Al<sub>3</sub>As<sub>2</sub>Sb (space group I-4m2) | PBEsol | elastic constant C13: 49.11 GPa | elastic constant C33: 95.31 GPa | elastic constant C44: 44.60 GPa | Poisson's ratio (Hill average): 0.272 | Vickers hardness (empirical estimate): 5.271 GPa | longitudinal speed of sound in a polycrystal: 5.339 km/s
WZ InAs | rSCAN | volume: 28 Å³/atom; vs experiment: InAs (F-43m): volume 27.79 Å³/atom (diffraction)
HfSiC<sub>2</sub> (space group P3m1) | r2SCAN (remark: doubtful) | hole mass (harmonic mean over directions): 0.901 m_e
rutile TiO2 (space group P42/mnm), +2.4% biaxial strain in the (001) plane | r2SCAN | energy relative to the unstrained cell: 12.50 meV/atom | mean in-plane stress, positive in tension: 8.317 GPa
BaLi<sub>2</sub> (space group P6/mmm) | PBEsol | calculated band gap: 0.0 eV
Ti<sub>2</sub>Ag (space group I4/mmm), uniaxial strain ∥ [110]: +3% | LDA | volume: 16 Å³/atom
Mn<sub>3</sub>GeO<sub>4</sub> (space group Cm), uniaxial strain ∥ [010]: +2% | rev-vdW-DF2 | longest distance from Ge to its first shell of neighbours: 1.887 Å | mean transverse strain: -0.795 %
MoP (space group P-6m2), +2.4% biaxial strain in the (0001) plane | WC | calculated band gap: 0.0 eV; vs experiment: unstrained MoP (P-6m2): band gap 0 eV (a metal, no gap)
tetragonal SrRuO<sub>3</sub> (space group I4/mcm), +3% [110] uniaxial strain, lateral dimensions fixed | PBE | density of states within about 0.2 eV of the Fermi level: 0.459 states/eV per atom | spin polarisation near the Fermi level: -36.86 % | largest spin moment on one atom: 1.338 μB | energy relative to the unstrained cell: 8.655 meV/atom | uniaxial stress, positive in tension: 7.455 GPa; vs experiment: SrRuO3 (Pnma): ordered moment 1.4 μB (for Ru, at a low temperature, by neutron diffraction, on a powder)
CdSnO<sub>2</sub> (space group P4mm) | PBE+D3(BJ) | volume: 17 Å³/atom
WRe (space group Cmmm), +1% biaxial strain parallel to (100) | EAM (force field) | lowest optical phonon at the zone centre (negative if imaginary): 101.1 cm⁻¹
CrSSe (space group P3m1), -1.5% biaxial strain in the (0001) plane | rev-vdW-DF2 | lattice constant a: 3.331 Å | lattice constant c: 5.658 Å | density: 4.980 g/cm³ | mean distance to the nearest neighbour: 2.368 Å | shortest distance from Se to its first shell of neighbours: 2.498 Å | longest distance from Se to its first shell of neighbours: 2.498 Å
In<sub>7</sub>GaZrSe<sub>7</sub> (space group P3m1) | r2SCAN+rVV10 | volume: 29 Å³/atom
SnGeSb<sub>2</sub>Te<sub>5</sub> (space group R3m) | r2SCAN+rVV10 (remark: doubtful: it includes the strain energy of another functional's geometry) | energy of formation: -0.1 eV/atom
HgCd<sub>3</sub>S<sub>3</sub>Te (space group Cm) | r2SCAN (remark: doubtful) | hole mass (harmonic mean over directions): 0.230 m_e
WMoTe<sub>4</sub>, isolated sheet, -0.8% equibiaxial in-plane strain | r2SCAN | energy relative to the unstrained cell: 1.630 meV/atom | mean in-plane stress, positive in tension: -0.905 N/m
rock salt InTe | PBE+D3(BJ) | volume: 29 Å³/atom; vs experiment: volume 29.22 Å³/atom (diffraction)
InSb<sub>3</sub>Se<sub>2</sub>Te<sub>4</sub> (space group Cm) | PET-OMat-S+D3(BJ) (machine-learned potential) | shear modulus (Hill average): 14.55 GPa | Young's modulus (Hill average): 38.22 GPa | Poisson's ratio (Hill average): 0.313
BiTaSe<sub>4</sub> (space group P-6m2) | rev-vdW-DF2 | density of states within about 0.2 eV of the Fermi level: 0.754 states/eV per atom
CdZnTe2 (space group P3m1) | PBE | lowest optical phonon at the zone centre (negative if imaginary): 31.48 cm⁻¹
wurtzite MnO (space group P6<sub>3</sub>mc), ferromagnetic | PBEsol | density of states within about 0.4 eV of the Fermi level: 0.213 states/eV per atom | spin polarisation near the Fermi level: 14.90 % | largest spin moment on one atom: 4.409 μB; vs experiment: MnO (rock-salt, Fm-3m): ordered moment 4.7 μB (for Mn)
RbBa<sub>4</sub>Sb<sub>3</sub>O (space group I4/mcm) | PBE | volume: 38 Å³/atom
HfTi7Si8 (space group Pmmm), -1.6% uniaxial strain along [010] | PBEsol | volume: 14 Å³/atom
SiGe (space group P3m1) | PBE | calculated smallest direct gap: 0.439 eV
RbInCuN<sub>2</sub> (space group P-4m2) | PBE+D2 | density of states within about 0.2 eV of the Fermi level: 0.906 states/eV per atom | largest spin moment on one atom: 0.000 μB
Mo<sub>2</sub>S<sub>3</sub>Te (space group Ima2) | MACE-MPA-0 (machine-learned potential) (remark: without LO-TO splitting) | top optical phonon: 361 cm-1
RuCo<sub>3</sub> (space group R-3m), -3% biaxial strain parallel to (0001) | PBEsol | net moment: 1.0 μB/atom
MnFe<sub>2</sub>Co (space group Pmmm), uniaxial strain ∥ [100]: -1.5% | WC | net moment: 2.0 μB/atom
Li<sub>2</sub>AgAl (space group F-43m) | rev-vdW-DF2 (remark: without LO-TO splitting) | top optical phonon: 390 cm-1
Pb<sub>2</sub>SSe, isolated sheet | r2SCAN | calculated smallest direct gap: 1.794 eV
Mg<sub>8</sub>S<sub>4</sub>Se<sub>3</sub>Te (space group P3m1), +2.25% biaxial strain parallel to (0001) | PBE | hole mass (harmonic mean over directions): 0.510 m_e | energy relative to the unstrained cell: 6.824 meV/atom | mean in-plane stress, positive in tension: 1.860 GPa
hexagonal La2O3 (space group P-3m1), -2.4% biaxial strain in the (0001) plane, other dimensions held | HSE06 | calculated smallest direct gap: 5.386 eV; vs experiment: La2O3 (C-form, Ia-3): optical gap 5.6 eV (film, onset of strong absorption, UV absorption edge)